Simulation summary

Calculations on monoclinic Na$_{3}$Ga$_{5}$S$_{6}$ (C2/m, no. 12) with DFT (r2SCAN) yield a magnetic moment of 0.00 μB/atom.
Calculations on trigonal Ag$_{4}$PbSI$_{4}$ (P3m1, no. 156) with HSE06 with spin-orbit coupling yield a band gap with spin-orbit coupling in HSE06 of 1.27 eV, a spin splitting at the valence edge in HSE06 of 0.000 meV, a Rashba coefficient of the valence edge in HSE06 of 0.02 eV Å, a spin splitting at the conduction edge in HSE06 of 356 meV, a Rashba coefficient of the conduction edge in HSE06 of 1.99 eV Å and a share of the conduction edge's spins on one axis in HSE06 of 50 %.
With DFT (r2SCAN), we obtain for orthorhombic ZrBeB (Immm, no. 71) a density of 5.22 g/cm³, an energy above competing phases of 48 meV/atom, a cohesive energy of 5.83 eV/atom and a states at Fermi level of 0.36 per eV per atom.
With DFT (r2SCAN), we obtain for monoclinic LuTi$_{2}$O$_{5}$Cl (Cm, no. 8) a volume of 13.2 Å³/atom.
With PBEsol against the same mixture, we obtain for CaGa3 (Pm-3m) (compare: mixture) an energy in PBEsol above the mixture of its competing phases of 120 meV per atom.
Calculations on cubic K$_{2}$Ba$_{2}$O$_{3}$ (I2$_{1}$3, no. 199) with DFT (r2SCAN) yield a calculated band gap of 3.84 eV.
Calculations on rhombohedral GaAlO$_{3}$ (R$\bar{3}$, no. 148) with hybrid DFT (HSE06) yield a calculated band gap of 6.05 eV. When GaAlO3 (alloy, R-3c) is measured, the band gap is 6.45 eV (film, XPS energy-loss onset).
Calculations on trigonal Ge$_{3}$Te$_{2}$Se (P3m1, no. 156) with hybrid DFT (HSE06) yield a calculated least direct gap of 0.83 eV.
Calculations on triclinic ZrTeI (P$\bar{1}$, no. 2) with r2SCAN+rVV10 (remark: the magnetic order is undecided) yield a magnetic moment of 0.00 μB/atom.
With r2SCAN+rVV10, we obtain for tetragonal Ac$_{2}$PdSb$_{2}$Te$_{2}$ (P4mm, no. 99) a magnetic moment of 0.00 μB/atom.
Calculations on cubic MgInSb (F$\bar{4}$3m, no. 216) with DFT (r2SCAN) yield a magnetic moment of 0.00 μB/atom.
Calculations on Ag10Te4Br3 (Cmcm) with r2SCAN, of the electrons alone yield a refractive index of 3.093 and a birefringence of 0.032.
With r2SCAN+rVV10, we obtain for orthorhombic ordered K$_{0.5}$Li$_{0.5}$Br (Cmcm, no. 63) a magnetic moment of 0.00 μB/atom.
With r2SCAN+rVV10, we obtain for Y3SeI2 (R-3m) a formation energy of -1.26 eV/atom.
Calculations on rhombohedral Ca$_{3}$(PO$_{4}$)$_{2}$ (R$\bar{3}$, no. 148) with DFT (r2SCAN) yield a calculated band gap of 6.35 eV.
Calculations on ScSI (Pmmn) with hybrid DFT (HSE06) yield a calculated band gap of 2.69 eV.